{"compound": "ZrGeSb", "space_group": "P4/nmm", "system": "-1% uniaxial strain along [001]", "method": "GGA-PBEsol", "theoretical band gap [eV]": 0.00}
{"compound": "lanthanum fluoroselenide", "space_group": "R-3m", "method": "GGA-PBEsol", "volume [Å³/atom]": 24.4}
{"compound": "barium monosulfide", "space_group": "R3m", "method": "DD-RSH-CAM", "theoretical smallest direct gap [eV]": 4.087, "expt.": "BaS (NaCl type, Fm-3m): smallest direct gap 3.94 eV (single crystal, 2 K, direct gap at X point)"}
{"compound": "intermetallic Cr2NiAu3Pd2", "space_group": "Fmmm", "method": "BEEF-vdW", "density of states within about 0.4 eV of the Fermi level [states/eV per atom]": 0.938, "spin polarisation near the Fermi level [%]": 73.66, "largest spin moment on one atom [μB]": 3.587, "energy of mixing from CrAu2Pd and CrNi2Pd in the P4/mmm structure [meV/atom]": 46.99}
{"compound": "RbVTe3 (rubidium vanadium telluride)", "space_group": "C2221", "method": "vdW-DF-cx", "remark": "doubtful: it includes the strain energy of another functional's geometry", "formation energy [eV/atom]": -0.54}
{"compound": "intermetallic CoCuPt8", "space_group": "Cmmm", "method": "r²SCAN", "formation energy [eV/atom]": -0.06}
{"compound": "intermetallic Ru2IrNi2Al5", "space_group": "P4mm", "system": "[100] axis strained uniaxially by -1.5%", "method": "r²SCAN", "resistivity at 300 K [μΩ cm]": 11.0}
{"compound": "V4C2AsSe", "space_group": "P-6m2", "method": "r²SCAN+SOC", "density of states within about 0.2 eV of the Fermi level [states/eV per atom]": 0.652}
{"compound": "ordered In0.6Ga0.2Al0.2N", "space_group": "R3m", "system": "+3% biaxial strain parallel to (10-10), zero out-of-plane strain", "method": "PET-OMat-S (machine-learned potential)", "energy relative to the unstrained cell [meV/atom]": 24.76, "mean in-plane stress, positive in tension [GPa]": 8.805}
{"compound": "rock-salt LaO", "space_group": "Fm-3m", "system": "+3% biaxial strain in the (001) plane, other dimensions held", "method": "HISS+SOC", "theoretical band gap [eV]": 0.00, "expt.": "unstrained LaO (NaCl type, Fm-3m): band gap 0 eV (metallic, no gap)"}
{"compound": "intermetallic Y2Pt3PdZn2", "space_group": "P3m1", "method": "PET-OMAD-S (machine-learned potential)", "elastic constant C44 [GPa]": 39.90, "Poisson's ratio (Hill average)": 0.346, "longitudinal speed of sound in a polycrystal [km/s]": 3.981, "transverse speed of sound in a polycrystal [km/s]": 1.933, "elastic Debye temperature [K]": 246.1}
{"compound": "Ni6InSb (nickel indium antimonide)", "space_group": "P-6m2", "method": "HSE", "density of states within about 0.2 eV of the Fermi level [states/eV per atom]": 0.348}
{"compound": "Ga5Al3N7As", "space_group": "P3m1", "method": "mBEEF", "density of states within about 0.4 eV of the Fermi level [states/eV per atom]": 0.113}
{"compound": "intermetallic MgHfPd2", "space_group": "Fm-3m", "method": "SOGGA", "remark": "without LO-TO splitting", "highest zone-center phonon [cm-1]": 276}
{"compound": "Mg6CdO7 (magnesium cadmium oxide)", "space_group": "R-3m", "method": "GGA-PBEsol", "electron effective mass [m_e]": 0.54}
{"compound": "V3Ta2TiC6", "space_group": "P4mm", "method": "r²SCAN+SOC", "formation energy [eV/atom]": -0.69}
{"compound": "LiO4Cl", "space_group": "I-42m", "method": "r²SCAN", "electron effective mass [m_e]": 0.70}
{"compound": "intermetallic CaYPt2Cd", "space_group": "C2", "method": "HSE", "density of states within about 0.4 eV of the Fermi level [states/eV per atom]": 0.371, "energy of mixing from Ca2Pt2Cd and Y2Pt2Cd in the Immm structure [meV/atom]": 2.632}
{"compound": "FrBr2 (francium bromide)", "space_group": "C2/m", "method": "LDA+SOC", "theoretical smallest direct gap [eV]": 1.913}
{"compound": "intermetallic Au8Mn3Cu", "space_group": "C2/m", "method": "r²SCAN", "remark": "doubtful: the cell and its end members may not have kept one structure", "energy of mixing from Au2Cu and Au2Mn in the I4/mmm structure [meV/atom]": 26.53}
{"compound": "LiAuH2 (lithium gold hydride)", "space_group": "R-3m", "method": "r²SCAN", "remark": "without LO-TO splitting", "highest zone-center phonon [cm-1]": 2055}
{"compound": "ZnP2", "space_group": "I4122", "method": "PET-MAD-S 1.6 (machine-learned potential)", "volume [Å³/atom]": 18.6, "expt.": "ZnP2 (P43212): volume 19.82 Å³/atom (diffraction)"}
{"compound": "Li2MgCdBiSb", "space_group": "Pmm2", "system": "sheared by +5.4% between the [001] and [100] axes", "method": "GGA-PBEsol", "remark": "without LO-TO splitting", "highest zone-center phonon [cm-1]": 310}
{"compound": "CuTlSe2 (copper thallium selenide)", "space_group": "P-4m2", "system": "constrained to the CuInSe2 lattice", "method": "r²SCAN", "mean distance to the nearest neighbour [Å]": 2.455, "mean distance from the Tl site to its 4 nearest neighbours [Å]": 2.672}
{"compound": "BaMgGa3", "space_group": "I-4m2", "method": "MACE-MPA-0 (machine-learned potential)", "shear modulus (Hill average) [GPa]": 25.60, "Young's modulus (Hill average) [GPa]": 63.35, "elastic constant C11 [GPa]": 71.68, "elastic constant C12 [GPa]": 16.98, "elastic constant C13 [GPa]": 30.93, "elastic constant C33 [GPa]": 60.71}
{"compound": "lanthanum(III) phosphate", "space_group": "I41/a", "method": "GGA-PBEsol", "static dielectric constant": 16.8, "expt.": "LaPO4 (P21/c): static permittivity 11.1 (ceramic, at microwave frequency)"}
{"compound": "CuNiGe4 (copper nickel germanide)", "space_group": "R-3m", "method": "LDA", "volume [Å³/atom]": 15.5}
{"compound": "SnPb2O4 (tin lead oxide)", "space_group": "P1", "system": "+4.5% biaxial strain parallel to (001), zero out-of-plane strain", "method": "r²SCAN+rVV10", "mean distance to the nearest neighbour [Å]": 2.118, "shortest distance from Pb to its first shell of neighbours [Å]": 2.135, "longest distance from Pb to its first shell of neighbours [Å]": 2.276}
{"compound": "Ag2Sc4BiAsSe4", "space_group": "C222", "method": "r²SCAN", "density [g/cm³]": 4.738, "mean distance to the nearest neighbour [Å]": 2.625, "lattice constant a [Å]": 6.241, "lattice constant b [Å]": 17.92, "lattice constant c [Å]": 6.238, "mean distance from As to its 4 nearest neighbours [Å]": 2.639}
{"compound": "intermetallic MgSc2Hf", "space_group": "P4/mmm", "method": "GGA-PBEsol", "bulk modulus [GPa]": 62}
{"compound": "intermetallic CaAuHg3", "space_group": "I4mm", "method": "WC", "density of states within about 0.2 eV of the Fermi level [states/eV per atom]": 0.421}
{"compound": "SrYSi", "space_group": "P4/nmm", "system": "on the lattice of SrYGa", "method": "GGA-PBEsol", "resistivity times mean free path, ρλ (along c) [10⁻¹⁶ Ω m²]": 24.58}